Simulation summary

| Formula | Space group | System | measured | Functional | Result |
|---|---|---|---|---|---|
| ordered CaCuP0.5As0.5 | P-6m2, #187 | +0.8% [1-100] uniaxial strain | - | HSE | computed Eg (direct) 1.394 eV; strain energy 0.612 meV atom⁻¹; uniaxial stress σ (positive in tension) 1.256 GPa |
| Ga2SSe2 | Imm2, #44 | - | - | r²SCAN | computed Eg (direct) 1.871 eV |
| CdS4Te2Zn5 | P3m1, #156 | - | - | r²SCANh | computed Eg (direct) 1.208 eV |
| Al3GaIn2P6 | P3m1, #156 | - | - | HSE | computed Eg (direct) 2.005 eV |
| Ge3O4 | P21/c, #14 | -0.75% [001] uniaxial strain | - | DD-RSH-CAM | computed Eg (direct) 3.999 eV |
| S3SeSnSr2 | Ama2, #40 | - | - | PBEsol0+SOC | computed Eg (direct) 3.976 eV |
| Li2HgGeS2Te2 | C2 | - | - | HSE | computed Eg (direct) 1.830 eV |
| BiInS3 | Cmc21 | - | BiInS3 (Pnma): band gap = 1.3 eV (film, 500 nm, optical absorption) | HSE06+D3(BJ) | computed Eg (direct) 2.388 eV; hole effective mass (harmonic mean over directions) 0.707 m_0; VRH shear modulus G 6.46 GPa; polycrystalline Young's modulus (Hill) 18.39 GPa; νH 0.423 |
| Cl6LaRb3 | R-3, #148 | - | - | r²SCAN | computed Eg (direct) 5.397 eV |
| Ag2CsF6Rh | R-3, #148 | - | - | HSE | computed Eg (direct) 4.073 eV |
| Ag4TiTe4 | I-42m | -3% biaxial strain in the (110) plane | - | GAM | computed Eg (direct) 1.083 eV |
| MgAl2GeN4 | I-4 | - | - | DD-r²SCANH | computed Eg (direct) 5.158 eV |
| Au2BeSiTe4 | I-4, #82 | - | - | HSE | computed Eg (direct) 1.001 eV |
| Br6PdSe2 | P-1, #2 | at 2 gigapascals | - | optB88-vdW | computed Eg (direct) 1.102 eV |
| ordered Zn0.5Hg0.5Se | P3m1, #156 | - | - | mTASK | computed Eg (direct) 0.783 eV |
| GeO6SSr | P312, #149 | - | - | HSE | computed Eg (direct) 5.869 eV |
| Ge4PdPt3Zr4 | P-43m, #215 | - | - | DD-r²SCANH | computed Eg (direct) 1.331 eV |
| cubic antiperovskite Ca3GeO | Pm-3m, #221 | - | Ca3GeO (Imma): optical gap = 0.8 eV (from a Tauc plot for a direct gap, at room temperature, by diffuse reflectance, on a pressed powder) | MS2 | computed Eg (direct) 0.247 eV |
| ordered CsZnAs0.5Sb0.5 | P-6m2, #187 | - | - | PBE0 | computed Eg (direct) 1.018 eV |
| AgGa2LiSe4 | I-42m, #121 | lattice fixed to that of LiAgGa2S4 | unstrained Li0.5Ag0.5GaSe2 (alloy, I-42d): band gap = 2.2 eV | r²SCAN | computed Eg (direct) 1.721 eV |
| AgAl2AuO4 | P-6m2, #187 | at 5 gigapascals | - | sX-LDA | computed Eg (direct) 3.369 eV |
| ε-indium(II) selenide | - | +0.5% [11-20] uniaxial strain | unstrained InSe (P-6m2): band gap = 1.31 eV (4 K, near-band-edge photoluminescence peak) | RS-DDH | computed Eg (direct) 1.168 eV |
| ordered LiBa0.5Sr0.5Sb | P-3m1, #164 | - | - | HSEsol+SOC | computed Eg (direct) 1.258 eV; hole effective mass (harmonic mean over directions) 0.181 m_0 |
| ordered Mg0.25Cd0.25Hg0.5Te | P-42m, #111 | - | - | vdW-DF3-opt2 | computed Eg (direct) 0.178 eV |